DFT results

Q: What does r2SCAN+rVV10 give for AgCuPO4 (space group P21/c)?
A: The volume is 11.5 Å³ per atom.
Experimentally, AgCuPO4 (P21/c) has a volume of 11.65 Å³/atom (293 K, diffraction).